First-principles data

| Formula | Space group | System | measured | Functional | Remark | C33 [GPa] | C44 [GPa] | C66 [GPa] |
|---|---|---|---|---|---|---|---|---|
| rock-salt SmS | Fm-3m | 4f electrons in the valence | C44 25.5 GPa | PBE0 | - | 122 | 27.0 | 27.0 |
| CaB3O3(OH)5·4H2O | P21/c | - | - | r2SCAN | - | 48.1 | 24.2 | 15.0 |
| spinel CdCr2Se4 | Fd-3m | - | - | r2SCAN+D3 | D3 may have made this false | 99.7 | 37.7 | 37.7 |
| wurtzite BeO | P63mc | - | C33 494 GPa (bromellite), C44 153 GPa (bromellite), C66 152 GPa (single crystal) | vdW-DF3-opt2 | - | 482 | 140 | 160 |